Computed values

ordered W0.5Mo0.5Se2 [P-6m2]
functional: optB88-vdW
remark: without LO-TO splitting
highest Γ-point phonon frequency: 334 1/cm

rocksalt calcia, at 9 GPa
functional: TPSS
remark: without LO-TO splitting
highest Γ-point phonon frequency: 329 1/cm
observed: CaO (Fm-3m) at ambient pressure: highest zone-centre phonon 295 cm⁻¹ (infrared dielectric response)

wurtzite zinc telluride [P63mc]
functional: PBE
remark: without LO-TO splitting
highest Γ-point phonon frequency: 171 1/cm
observed: ZnTe (F-43m): highest zone-centre phonon 176.8 cm⁻¹ (inelastic neutron scattering at room temperature)

C3MoTa2 [C2/m]
functional: PET-OMat-S (machine-learned potential)
remark: without LO-TO splitting
highest Γ-point phonon frequency: 690 1/cm

InS, sheet, on the lattice of InSe
functional: LDA
remark: without LO-TO splitting
highest Γ-point phonon frequency: 271 1/cm

Al2BGaInP5 [R3m]
functional: GFN1-xTB (tight binding)
remark: without LO-TO splitting
highest Γ-point phonon frequency: 647 1/cm

Si5Ge2Sn3 [R3m]
functional: GFN1-xTB (tight binding)
remark: without LO-TO splitting
highest Γ-point phonon frequency: 399 1/cm

B4FePt3 [Pm]
functional: PET-OMat-S (machine-learned potential)
remark: without LO-TO splitting
highest Γ-point phonon frequency: 784 1/cm

Mo2SSe2Te [P3m1]
functional: PET-OMAD-S+D3(BJ) (machine-learned potential)
remark: without LO-TO splitting
highest Γ-point phonon frequency: 421 1/cm

Rb2Mg2SbBi [P4mm], -2% uniaxial strain along [001]
functional: PBE
remark: without LO-TO splitting
highest Γ-point phonon frequency: 243 1/cm

Zn3SSe2 [P3m1], -0.5% uniaxial strain along [1-100]
functional: PBEsol
remark: without LO-TO splitting
highest Γ-point phonon frequency: 309 1/cm

ordered W0.5Mo0.5S2 [P-6m2], -1% uniaxial strain along [11-20]
functional: GFN1-xTB (tight binding)
remark: doubtful: it relaxed to a cell whose proportions differ from the given one's by over 8%; without LO-TO splitting
highest Γ-point phonon frequency: 447 1/cm

C15 HfW2
functional: PBE
remark: without LO-TO splitting
highest Γ-point phonon frequency: 263 1/cm

Li2O6TeZr [R3], -0.8% biaxial strain in the (0001) plane
functional: PBE
remark: without LO-TO splitting
highest Γ-point phonon frequency: 772 1/cm

wurtzite indium(III) arsenide [P63mc], -1% biaxial strain in the (0001) plane
functional: PET-OMat-S+D3(BJ) (machine-learned potential)
remark: without LO-TO splitting
highest Γ-point phonon frequency: 213 1/cm
observed: InAs (P63mc): highest zone-centre phonon 217.2 cm⁻¹ (nanostructure, 78 K, Raman scattering)

NbS4Ti, two-dimensional crystal, on the lattice of NbWS4
functional: PBE
remark: without LO-TO splitting
highest Γ-point phonon frequency: 393 1/cm

Ge5Si [P-3m1], -3% biaxial strain in the (0001) plane, other dimensions held
functional: PBEsol
remark: without LO-TO splitting
highest Γ-point phonon frequency: 416 1/cm

BrClLiNa [R3m], -0.75% uniaxial strain along [0001]
functional: PBE
remark: without LO-TO splitting
highest Γ-point phonon frequency: 289 1/cm

La2O9Sc3Y [P4/mmm]
functional: MACE-MPA-0 (machine-learned potential)
remark: without LO-TO splitting
highest Γ-point phonon frequency: 810 1/cm

ordered TaAs0.5P0.5 [P-6m2]
functional: SevenNet-0 (machine-learned potential)
remark: without LO-TO splitting
highest Γ-point phonon frequency: 301 1/cm

L10 CuNi
functional: PBEsol
remark: without LO-TO splitting
highest Γ-point phonon frequency: 289 1/cm

ordered Cd0.5Zn0.5O [Pmc21], +1.5% biaxial strain in the (010) plane
functional: PBEsol
remark: without LO-TO splitting
highest Γ-point phonon frequency: 515 1/cm

Co2AgCu [R3m]
functional: EAM (force field)
remark: without LO-TO splitting
highest Γ-point phonon frequency: 281 1/cm

ZrMoN2 [P-6m2]
functional: PET-OMAD-S (machine-learned potential)
remark: without LO-TO splitting
highest Γ-point phonon frequency: 575 1/cm